r²SCAN run on Mn3PdGa8 (space group P4/mmm) finished: ΔH_f = -0.2 eV/atom
r²SCAN run on Ca5Fe6O14 (space group Cmc21) finished: ρ = 3.66 g/cc, energy relative to the most stable decomposition products = 38 meV per atom, cohesive energy E_c = 5.44 eV/atom
r²SCAN run on NbTcO4 (space group I41md), (112) facet finished: surface energy σ = 1.5 J m⁻²
LAK run on orthorhombic BaSi2 (space group Pnma) finished: mean atomic volume = 30 Å³/atom; vs observed: volume = 29.03 Å³/atom (diffraction)
r2SCAN+U+rVV10 run on Bi2NiO5 (space group P1) finished: ρ = 9.18 g/cc, energy relative to the most stable decomposition products = 34 meV per atom
GGA-PBEsol run on Ti2TaVN6 (space group P4mm) finished: net magnetic moment μ = 0.0 μB/atom
r²SCAN run on VMnCoGa (space group F-43m) finished: ΔH_f = -0.2 eV/atom
HSE06 run on ZrSi2O6 (space group P-31m) finished: calculated energy gap = 5.5 eV
r²SCAN run on ScNi2SiB2 (space group Cmmm) finished: mean atomic volume = 11 Å³/atom
r²SCAN run on K2NaAlH6 (space group Fm-3m) finished: decomposition energy per H2 released = 1.10 eV per molecule, mass loss as H2 in the first decomposition step = 2.75 %
r2SCAN+U run on Rb7Cu6O13 (space group Cmcm) finished: shear modulus of elasticity = 13 GPa, Young's modulus (Y) = 32 GPa
r²SCAN run on Ni3CuAl4 (space group P4/mmm), (103) facet, nonmagnetic calculation finished: surface energy σ = 1.8 J m⁻²
r²SCAN run on Zr2(CN2)N2 (space group P-3m1) finished: ΔH_f = -1.3 eV/atom
r2SCAN+rVV10 run on YSe2F (space group P21) finished: mean atomic volume = 23 Å³/atom
r²SCAN run on AuScO (space group P-1) finished: mean atomic volume = 15 Å³/atom
r²SCAN run on FeSn2Ge (space group Cmcm) finished: mean atomic volume = 25 Å³/atom
r2SCAN+rVV10 run on YAgTa2Te6 (space group P-1) finished: ρ = 7.76 g/cc, energy relative to the most stable decomposition products = 46 meV per atom, cohesive energy E_c = 4.57 eV/atom, N(E_F) = 0.38 per eV per atom
r2SCAN+U run on CoTeO4 (space group P21/c) finished: ΔH_f = -1.3 eV/atom
r2SCAN+DMFT at 600 K with a fixed double counting, paramagnetic run on V6FeSn (space group Pm-3), double counting: fixed, bands: r2scan, kelvin: 600 finished: paramagnetic DMFT band gap = 0.0 eV, m*/m_band (DMFT) = 1.28, linear specific-heat coefficient γ (DMFT, per f.u.) = 25.1 mJ/(mol K²), largest long-time local moment (z component, paramagnetic DMFT) = 0.30 μB, largest DMFT instantaneous local moment m_inst along the spin quantisation axis = 1.88 μB
r2SCAN+rVV10 run on LiBrF4 (space group P4/nmm) finished: ΔH_f = -1.7 eV/atom
r2SCAN+rVV10 run on NbAl2C3 (space group R-3m) finished: net magnetic moment μ = 0.0 μB/atom
OFR2 run on VMn3 (space group Immm) finished: ΔH_f = -0.1 eV/atom
r²SCAN run on ZrNb2O5 (space group P-1) finished: ρ = 5.81 g/cc, energy relative to the most stable decomposition products = 49 meV per atom, cohesive energy E_c = 7.07 eV/atom
r²SCAN run on La3RuPb (space group Pnma) finished: net magnetic moment μ = 0.0 μB/atom